Calculated properties

Crystal & Symmetry & Case & Method & Remark & Result & lab value \\
\hline
Ni8Al & I4/mmm & (001) surface, 5.2 Å film & DFT-r2SCAN & - & mean density of states in a window of roughly ±0.2 eV centred on EF 1.256 states/eV per atom; spin polarisation of the electronic states near the Fermi level -68.92 %; maximum site-projected spin moment 0.730 μB & - \\
beta-MgMoO4 & C2/m, #12 & - & DFT-HSE06 & - & calculated largest spacing between adjacent energy levels near the Fermi level 5.198 eV; calculated HOMO-LUMO energy gap ΔEHL 5.198 eV & optical gap 4.97 eV (the energy at which the edge's Urbach tails converge, from 100 to 500 K, by optical absorption, on a single crystal) \\
SnPt3S5Te3 & P1, #1 & - & rVV10 & - & mean density of states in a window of roughly ±0.4 eV centred on EF 0.258 states/eV per atom & - \\
Ru6Al5P & Immm, #71 & neutral Vac(Ru) (next to 7 Al, 1 P and 6 Ru), 24-atom simulation cell & optB88-vdW & - & mean density of states in a window of roughly ±0.4 eV centred on EF 0.511 states/eV per atom & - \\
GdCu2 & Fd-3m & - & TM & - & calculated band gap 0.0 eV & - \\
NpAsS & P4/nmm, #129 & (100) slab, 7.6 Å slab & DFT-r2SCAN & - & workfunction 3.6 eV & - \\
CaAgRhH6 & F-43m, #216 & - & DFT-r2SCAN & - & unit cell dimension a 7.011 angstrom & - \\
Ir2Pt & Cmcm, #63 & Zn(Pt), substitution level 1/12 & r2SCAN+rVV10 & - & mean density of states in a window of roughly ±0.4 eV centred on EF 1.066 states/eV per atom & - \\
Ti3CoRu2Si3 & Amm2 & - & DFT-PBEsol & - & E_f -0.9 eV/atom & - \\
MgSc2In & Pmmm, #47 & (110) slab, 5.2 Å slab & DFT-r2SCAN & - & nearest-neighbor distance averaged over all atoms 3.075 angstrom; distance between the top and bottom atomic planes of the slab 2.694 angstrom; closest atom–atom distance 3.064 angstrom & - \\
K3OBr & P4/mbm, #127 & neutral Vac(K) (10-fold site), 30-atom simulation cell & r2SCAN+D4 & - & net spin magnetization integrated over the cell 1 μB; maximum site-projected spin moment 0.295 μB & - \\
ZrPtPd4 & F-43m, #216 & - & DFT-HSE06 & - & calculated band gap 0.0 eV & - \\
SiSbTe3 & R-3, #148 & 2D form, N = 2 layers & HSE06+D3 & - & EA 3.8 eV & - \\
Ba3Au2In7 & C2/m, #12 & neutral B(i), 36-atom simulation cell & BEEF-vdW & - & mean density of states in a window of roughly ±0.4 eV centred on EF 0.464 states/eV per atom & - \\
PtNiAl3 & P3m1 & - & DFT-PBEsol & - & mean density of states in a window of roughly ±0.4 eV centred on EF 0.235 states/eV per atom & - \\
Ag2GaBS4 & I-4, #82 & (100) slab, 13.7 Å slab & DFT-PBEsol & - & E_vac − E_VBM 5.7 eV & - \\
Ni4AuZn3 & Pmma, #51 & neutral Au(Zn) (site 2 of 3), 32-atom simulation cell & r2SCAN+rVV10 & - & mean density of states in a window of roughly ±0.4 eV centred on EF 0.597 states/eV per atom & - \\
Pb4CdTe5 & - & (100)-oriented film, parent-cubic {322} orientation, with a thickness of about 8 Å & DFT-HSE06 & - & calculated direct gap Eg,dir 1.019 eV & - \\
Ti2Pt2Pd & P4/mbm, #127 & Ir(Pt), substitution level 1/12 & SevenNet-l3i5 (machine-learned potential) & - & ΔE_sub 0.1 eV & - \\
ordered Mg2Si0.25Ge0.75 & Pm-3m, #221 & Sb(Ge), substitution level 1/6 & DFT (LDA) & doubtful: it includes the strain energy of another functional's geometry & ΔE_sub 0.2 eV & - \\
Hf2Zr2NbS10 & P3m1 & neutral Zr vacancy (site 1 of 2), 45-atom cell, from the pure elements & r2SCAN+rVV10 & doubtful: it includes the strain energy of another functional's geometry & formation energy E_f 8.2 eV & - \\
ordered Ge3.5Si2.5C & R3m, #160 & neutral Vac(Ge) (site 7 of 7), 42-atom simulation cell & DFT-r2SCAN & doubtful: the result may have an error that comes from the set-up or the analysis & average outward movement of the atoms coordinating the defect site 0.241 angstrom & - \\
Cs4Cu2SbBi & Amm2, #38 & neutral Vac(Cs) (16-fold site), 32-atom simulation cell & DFT-r2SCAN & - & average outward movement of the atoms coordinating the defect site -0.050 angstrom; maximum atomic displacement in the host lattice 0.667 angstrom & - \\
Y2PdGe & P21/m, #11 & (001) slab, 14.5 Å slab & r2SCAN+SOC & - & mean density of states in a window of roughly ±0.2 eV centred on EF 0.323 states/eV per atom & - \\
Zr5Se4 & I4/m, #87 & (110) slab, 14.6 Å slab & DFT-HSE06 & - & calculated band gap 0.0 eV & - \\
MgAg8In2 & C2/m & (100) surface, 14.3 Å film & DFT-PBEsol & - & mean density of states in a window of roughly ±0.2 eV centred on EF 0.347 states/eV per atom & - \\
W2VMoS2Te5Se & P1, #1 & - & rev-vdW-DF2 & - & E_f -0.4 eV/atom & - \\
RhNi3Si2 & Pmc21 & - & DFT-PBEsol & without LO-TO splitting & highest Γ-point phonon frequency 451 cm-1 & - \\
In2Al2PAs3 & Cmm2, #35 & - & MACE-MPA-0 (machine-learned potential) & - & elastic-constant Debye temperature TD 285.8 K & - \\
Al5AsTe2Se2 & Immm & - & PET-OMAD-S (machine-learned potential) & - & bulk modulus B0 60 GPa & - \\
MgRu2Ge2 & I4/mmm, #139 & (100) slab, 8.4 Å slab & MS-B86bl & doubtful: it includes the strain energy of another functional's geometry & γ_surf 1.8 J/m2 & - \\
Y2FeC2 & C2/m, #12 & (001) slab, 5.6 Å slab & DFT-PBEsol & - & workfunction 2.2 eV & - \\